Calculations on α-cobalt metal (P6_3/mmc) (external pressure of 15 GPa) with DFT (PBEsol) yield an a-axis lattice constant of 2.413 Å, a c-axis length of 3.898 Å, a calculated density of 9.958 g/cm3, an average nearest-neighbor distance of 2.396 Å, a minimum distance from Co to its nearest neighbors of 2.396 Å and a maximum distance from Co to its first-shell neighbors of 2.413 Å. In the lab, Co (hcp, P63/mmc) at ambient pressure shows a = 2.507 Å (bulk). In the lab, Co (hexagonal, P63/mmc) at ambient pressure shows a density of 8.8 g/cm³ (293 K). With r2SCAN meta-GGA, we obtain for TaN (I41md) (-1.5% biaxial strain in the (110) plane) an a-axis lattice constant of 2.891 Å, a c-axis length of 10.09 Å, a calculated density of 15.36 g/cm3, an average nearest-neighbor distance of 2.182 Å, a minimum distance from Ta to its nearest neighbors of 2.182 Å and a maximum distance from Ta to its first-shell neighbors of 2.229 Å. In experiments on unstrained TaN (hexagonal), the density is 14.35 g/cm³ (X-ray). Calculations on cubic caesium auride (CsAu) (Pm-3m) (-0.75% [111] uniaxial strain) with DFT-LDA yield an a-axis lattice constant of 4.050 Å, a calculated density of 8.244 g/cm3, an average nearest-neighbor distance of 3.486 Å, a minimum distance from Au to its nearest neighbors of 3.486 Å, a maximum distance from Au to its first-shell neighbors of 3.515 Å and a mean ε_trans of 0.161 %. Experimentally, unstrained CsAu (CsCl type, Pm-3m) has a density of 7.065 g/cm³. Experimentally, unstrained CsAu (Pm-3m) has a = 4.263 Å (X-ray diffraction). Calculations on tetragonal HfZrTiGeO8 (I-4) (+1.5% [001] uniaxial strain) with DFT (PBEsol) yield an a-axis lattice constant of 4.891 Å, a c-axis length of 10.58 Å, a calculated density of 6.797 g/cm3, an average nearest-neighbor distance of 1.873 Å, a minimum distance from Ti to its nearest neighbors of 1.856 Å and a maximum distance from Ti to its first-shell neighbors of 1.856 Å. Calculations on CuSbS2 (Pnma) (-0.5% uniaxial strain along [001]) with DFT (PBEsol) yield an a-axis lattice constant of 6.017 Å, a b of 3.773 Å, a c-axis length of 14.07 Å, a calculated density of 5.187 g/cm3, an average nearest-neighbor distance of 2.321 Å and a minimum distance from Cu to its nearest neighbors of 2.257 Å. In the lab, CuSbS2 (Pnma) shows a = 6.016, b = 3.797, c = 14.499 Å (diffraction, on the paper's own axes). In the lab, unstrained CuSbS2 (chalcostibite, Pnma) shows a density of 5.011 g/cm³ (calculated from X-ray cell). With DFT (PBEsol), we obtain for TiO2(B) (C2/m) (-1.5% biaxial strain in the (001) plane) an a-axis lattice constant of 11.99 Å, a b of 3.678 Å, a c-axis length of 6.610 Å, a calculated density of 3.798 g/cm3, an average nearest-neighbor distance of 1.840 Å and a minimum distance from Ti to its nearest neighbors of 1.767 Å. Measurements on TiO2 (C2/m) find a = 12.197, b = 3.754, c = 6.535 Å (on the paper's own axes). Measurements on unstrained TiO2 (TiO2(B), monoclinic, C2/m) find a density of 3.73 g/cm³. With DFT (PBE), we obtain for orthorhombic ordered GaSb0.5As0.5 (Pmm2) (+1% (001) biaxial strain) an a-axis lattice constant of 4.280 Å, a b of 12.88 Å, a c-axis length of 5.902 Å, a calculated density of 5.147 g/cm3, an average nearest-neighbor distance of 2.559 Å and a minimum distance from Ga to its nearest neighbors of 2.508 Å. With DFT (PBE), we obtain for monoclinic TiRu2IrO8 (P2/m) (+0.8% [100] uniaxial strain) an a-axis lattice constant of 4.594 Å, a b of 3.109 Å, a c-axis length of 9.075 Å, a calculated density of 7.305 g/cm3, an average nearest-neighbor distance of 1.978 Å and a minimum distance from Ru to its nearest neighbors of 1.963 Å. With PBE+D3(BJ), we obtain for alpha-SnO (P4/nmm) (started as P4/nmm) an a-axis lattice constant of 3.838 Å, a c-axis length of 4.760 Å, a calculated density of 6.383 g/cm3, an average nearest-neighbor distance of 2.241 Å and a minimum pair distance r_min around Sn sites of 2.241 Å. Measurements on it find a = 3.793 Å (litharge type (B10)) and a density of 6.5 g/cm³. Calculations on monoclinic Rb2TlVO4 (P2_1/m) with PBE+U yield an a-axis lattice constant of 7.438 Å, a b of 6.169 Å, a c-axis length of 7.992 Å and a β angle of the conventional unit cell of 109.6 °. Calculations on ZrVN2 (R-3m) (at 2 GPa) with r2SCAN meta-GGA yield an a-axis lattice constant of 3.113 Å, a c-axis length of 14.73 Å, a calculated density of 6.859 g/cm3, an average nearest-neighbor distance of 2.153 Å, a minimum distance from V to its nearest neighbors of 2.130 Å and a maximum distance from V to its first-shell neighbors of 2.130 Å. With DFT (PBE), we obtain for ScInAl2O6 (P-3m1) an a-axis lattice constant of 3.269 Å, a c-axis length of 11.82 Å, a calculated density of 4.703 g/cm3 and an average nearest-neighbor distance of 1.942 Å.